Task: estimate the DFT (PBEsol) result for In4GaAlAs6 (P3m1).
Answer: stiffness matrix element C44 23.96 GPa, VRH Poisson's ratio 0.290, empirically estimated Vickers hardness 4.358 GPa, longitudinal wave velocity of the polycrystalline aggregate 4.298 km/s, polycrystalline transverse sound velocity 2.337 km/s and ΘD (elastic) 260.9 K

Task: estimate the DFT (PBEsol) result for seifertite (SiO2) (Pbcn).
Answer: ⟨ε∞⟩ 3.553 and mean long-wavelength refractive index 1.885
In experiments on SiO2 (phase not stated), the electronic permittivity is 2.3 (square of refractive index). In experiments on SiO2 (α-cristobalite), the refractive index is 1.484 (single value).

Task: estimate the hybrid DFT (HSE06) result for chalcopyrite AgAlSe2 (I-42d) (+1% uniaxial strain along [001]).
Answer: theoretical direct gap Eg,dir 2.318 eV, E_strain 0.226 meV per atom and σ_uniaxial (tensile > 0) 0.314 GPa
In the lab, unstrained AgAlSe2 (I-42d) shows a band gap of 2.5 eV.

Task: estimate the DFT (r2SCAN) result for ZnIn2SnO6 (R3) (ε_[0001] = -1.2%, uniaxial).
Answer: average lateral strain 0.284 %

Task: estimate the DFT (r2SCAN) result for TaPt8 (I4/mmm) (ε_[100] = -0.8%, uniaxial).
Answer: unit cell dimension c 3.945 Å, mass density 20.89 g/cm3, average nearest-neighbor distance 2.737 Å, min. Pt–1NN distance 2.710 Å, maximum distance from Pt to its first-shell neighbors 2.875 Å and average lateral strain 0.284 %

Q: What does optB88-vdW give for TiCuZnCd (Pmmm) (remark: doubtful)?
A: The average band velocity magnitude at EF is 2.979 10⁵ m/s.

Task: estimate the DFT (r2SCAN) result for LuAgF4 (P4/mmm).
Answer: electron effective mass m* 0.54 m_e

Q: What does GFN1-xTB (tight binding) give for 15R-silicon carbide (R3m)?
A: The theoretical band gap is 2.3 eV.
Experiment gives it a band gap of 3.0 eV (15R, indirect).